First-principles data

Calculations on the Nb-W compound Nb2W5 (R-3m) with PBEsol yield a mean atomic volume of 16.1 Å³ per atom.

Calculations on the Hf-Ag-Ni-Cu compound HfAgNiCu (Pmmm) with LDA yield a heat of formation of -0.06 eV atom⁻¹.

Calculations on the lithium gold phosphide LiAuP2 (C2/m) with r²SCAN (remark: doubtful) yield a lattice parameter a of 9.215 Å.

With HSE06+D3(BJ), we obtain for Lu2BrClI4 (Pm) a heat of formation of -2.01 eV atom⁻¹.

Calculations on the barium strontium magnesium nitride Ba2SrMg6N6 (P-31m) with PBEsol yield a hole effective mass (harmonic mean over directions) of 0.442 mₑ, a Voigt–Reuss–Hill shear modulus of 65.13 GPa, an E_Hill of 158.8 GPa, a max. Γ phonon freq. (computed cell) of 487.9 cm-1, a ΔH_mix relative to SrMg2N2 (P-3m1) and BaMg2N2 (P-3m1) of 9.029 meV atom⁻¹ and a ν_H of 0.219.

Calculations on Ga4AlP4As (Imm2) (ε_biax = +0.8% in the (010) plane) with PBEsol (remark: without LO-TO splitting) yield an ω_max(Γ) of 443 cm-1.

Calculations on InAlSTe (Pm) with PBEsol yield a mean atomic volume of 25.5 Å³ per atom.

Calculations on V2O5 (vanadium pentoxide) (P-1) (external pressure of 6 GPa) with SevenNet-0 (machine-learned potential) yield a mean atomic volume of 11.9 Å³ per atom. In the lab, V2O5 (Pmmn) at ambient pressure shows a volume of 12.91 Å³/atom (diffraction).

With optPBE-vdW, we obtain for the cadmium mercury zinc telluride Cd2Hg3Zn3Te8 (P3m1) a heat of formation of -0.28 eV atom⁻¹.

Calculations on the scandium gallium aluminum nitride Sc2GaAl3N6 (P3m1) with HSE06 yield a calculated minimum vertical band gap of 3.155 eV.

Calculations on the sodium silver lithium antimonide NaAgLiSb (P63mc) with vdW-DF-cx yield a mean atomic volume of 22.1 Å³ per atom.

With HSE06, we obtain for the lanthanum nickel gallium arsenide La2Ni2GaAs (P-6m2) (remark: without LO-TO splitting) an ω_max(Γ) of 223 cm-1.

With LDA, we obtain for the palladium magnesium oxide Pd3MgO6 (Cmmm) (remark: doubtful: the gap is so narrow that the bands may be inverted) a hole effective mass (harmonic mean over directions) of 1.388 mₑ.

Calculations on the strontium magnesium zinc fluoride SrMgZn2F8 (Cmmm) with LDA (remark: doubtful) yield a hole effective mass (harmonic mean over directions) of 4.931 mₑ.

With HSE06, we obtain for Zr2Ir3In2 (R-3m) an elastic constant C33 of 257.9 GPa, an elastic constant C44 of 52.13 GPa, a ν_H of 0.331, a v_L (polycrystal) of 4.504 km s⁻¹, a polycrystalline shear wave velocity of 2.265 km s⁻¹ and a Debye temperature from elastic constants of 283.9 K.

Calculations on the Al-Ga compound Al4Ga (I4/m) (keeping the Al4Si lattice) with PBEsol (remark: without LO-TO splitting) yield an ω_max(Γ) of 316 cm-1.